Computed values

When LiGe3AsTe5 [Cm] is calculated with HSE, the computed band gap is 0.55 eV.
We ran r²SCAN on CeMnSi2 [Cmcm] and found that its volume is 18.7 Å³/atom. Experiment gives it a volume of 18.06 Å³/atom (diffraction).
When MgCdSn2P4 [I-4] is calculated with HSE, the computed least direct gap is 1.69 eV, the computed band gap with spin-orbit coupling is 1.67 eV, the density is 4.10 g/cm³ and the energy above competing phases is -1 meV/atom.
We ran r2SCAN+rVV10 on TiGe [Cmcm] and found that its magnetic moment is 0.00 μB/atom.
We ran r²SCAN on Sc4As2O [I4/mmm] and found that its volume is 17.7 Å³/atom.
When Li2InAlTe4 [I-4] (start: r²SCAN) is calculated with G₀W₀@r2SCAN, the least direct gap by G0W0 from r2SCAN is 3.36 eV and the excess of the least direct gap over the band gap by G0W0 from r2SCAN is 0.30 eV.
When Er3Rh2In3 [P-62m] is calculated with r²SCAN, the volume is 22.0 Å³/atom.
When an Ag dopant on a Cd site (Ag_{Cd}) in Cd2SnSiP4 [I-4] is calculated with the study of a defect (r2SCAN, against HSE06's band edges), the defect's formation energy in mid-gap, under the growth that favours it is 0.47 eV.
When CaLaMgTaO6 [P2_1] (non-spin-polarized) is calculated with r2SCAN+rVV10, the formation energy is -3.46 eV/atom.
When Co2GaSn [Fm-3m] is calculated with r²SCAN, the shear modulus is 56 GPa and the Young's modulus is 151 GPa.
When MgHf2 [I4/mmm] is calculated with r²SCAN, the volume is 22.7 Å³/atom.
We ran r²SCAN on TiW3 [Immm] and found that its elongation of the equilibrium shape is 1.01, its flatness of the equilibrium shape is 1.02, its mean surface energy of the equilibrium shape is 3.202 J/m², its formation energy of a 5 nm particle is 0.342 eV per atom and its sphericity of the equilibrium shape is 0.95.
We ran r²SCAN on Sc4Te2Se [R-3m] and found that its computed band gap is 0.00 eV.
We ran r²SCAN on cubic BaFeO3 [Pm-3m] and found that its shear modulus is 99 GPa and its Young's modulus is 246 GPa.
We ran r²SCAN on IrCdIn [Pmmm] and found that its density is 10.94 g/cm³, its energy above competing phases is -22 meV/atom, its cohesive energy is 3.74 eV/atom and its states at Fermi level is 0.31 per eV per atom.
We ran r²SCAN on a Zr2Te3(2-1-13) slab [R-3] (remark: on the Zr2Te3 side of (2−1−13), N next to Zr, H to Te and Zr) and found that its barrier to splitting adsorbed NH3 in r2SCAN is 1.58 eV, its barrier to splitting gaseous NH3 in r2SCAN is 0.29 eV and its transition-state energy for splitting NH3 in r2SCAN is 0.293 eV.
When Th3Pd2Ge4 [C2/m] is calculated with r²SCAN, the shear modulus is 56 GPa and the Young's modulus is 144 GPa.
When La4Bi2O [Cmcm] (non-spin-polarized) is calculated with r2SCAN+rVV10, the density is 7.93 g/cm³, the cohesive energy is 5.19 eV/atom and the states at Fermi level is 1.174 per eV per atom.
We ran DD-r2SCANH on HoPO4 [I4_1/amd] (remark: 4f levels left out) and found that its computed band gap is 9.92 eV.
When anti-rutile Ti2N is calculated with GGA-PBEsol, the shear modulus is 128 GPa and the Young's modulus is 321 GPa.
When Lu2GeTe [R-3m] is calculated with r2SCAN+rVV10, the bulk modulus is 69 GPa.
When La2CuSb4 [P-4m2] is calculated with r²SCAN, the formation energy is -0.92 eV/atom.
When the (0001) surface of Hf2GaC [P63/mmc] (sites: 2) is calculated with RPA, on RPBE's structures, the adsorption energy of CO in the RPA is -2.47 eV.
We ran r2SCAN+rVV10 on Pb8Te [I4/mmm] and found that its density is 10.81 g/cm³, its energy above competing phases is 98 meV/atom, its cohesive energy is 3.05 eV/atom and its states at Fermi level is 0.51 per eV per atom.